Calculated properties

compound	symmetry	case	theory	atomic volume [A^3/atom]	experiment
Al₄N₃P	#156	-	PBEsol	12.5	-
InGa5PAs5	Cm	+1.5% biaxial strain in the (010) plane	MACE-MPA-0+D3(BJ) (machine-learned potential)	23.8	-
CoAs	#62	-	PBEsol	12.9	volume 13.52 Å³/atom (diffraction)
SnSiGe₂	#156	uniaxial [11̄00] strain of -3%	PBE	25.4	-
Li₂BiAsO₆	#146	-	MACE-MPA-0 (machine-learned potential)	11.4	-
NaAgClBr	R3m	+3% biaxial strain in the (0001) plane	PBE+D3	24.3	-
Hf₂ZrTiO₈	#160	P = 4 GPa	PET-OMAD-S (machine-learned potential)	10.1	-
Zn₂PbGeO₆	#146	-	PBEsol	11.0	-
Sb₂GaPAs₂	#71	P = 2 GPa	PBEsol	20.9	-
Ga₄Se₃S	#156	-2.4% (0001) biaxial strain	SevenNet-l3i5+D3(BJ) (machine-learned potential)	23.0	-
Ca₃MgF₈	#65	-1% (010) biaxial strain	PBE	12.9	-
CdV2P4O14	P-1	-	PBE	12.4	volume 11.79 Å³/atom (diffraction)
TlGaPAs	P3m1	+2% uniaxial strain along [0001]	PBEsol	25.1	-
Au₂AgSn	#187	-	PBEsol	21.2	-
Ni₄Ti₃Al	#229	-	EAM (force field)	14.1	-
ferroelectric orthorhombic HfO₂	-	-2.4% (001) biaxial strain	PBEsol	10.5	unstrained HfO2 (P21/c): volume 11.53 Å³/atom (diffraction)
MgZn₃Se₄	#6	-	MACE-MPA-0 (machine-learned potential)	24.6	-
InGaAs₂	#156	-1% (0001) biaxial strain	revTPSS	25.3	-
ZrPtP₂Cl₂	#6	-	PBE+D3(BJ)	20.8	-
Si₆C₅Ge	#8	P = 4 GPa	PET-OMAD-S (machine-learned potential)	11.5	-
Yb	#225	-	r²SCAN	39.1	volume 41.28 Å³/atom (diffraction)
MoAs	#109	-0.5% (001) biaxial strain	PBE	16.5	-
Zn4AlVO8	P2/m	-	PBE	10.5	-
V₂Sb₂Ga₂O₉	#55	-	PBE+U	13.8	-
VSnS3Se	P3m1	-	PBE+D3(BJ)	20.3	-
Ba₂TiZrO₆	#123	P = 12 GPa	CHGNet 0.3.0 (machine-learned potential)	13.4	-
CeCdCuO₄	#107	uniaxial [110] strain of +1.5%	PBEsol	12.4	-
Ga₂Al₂SbAs₃	#115	-	rev-vdW-DF2	25.2	-
SrBaZr₂O₆	#123	-	PBE	14.9	-
SrSn₂As₂	#166	+0.8% (0001) biaxial strain	PBEsol	27.4	unstrained SrSn2As2 (R-3m): volume 27.27 Å³/atom (diffraction)
Ag₂BiNbO₆	#148	P = 2 GPa	PBE	13.0	-
Zr₃Nb₃CN₅	#8	-	PBE	11.6	-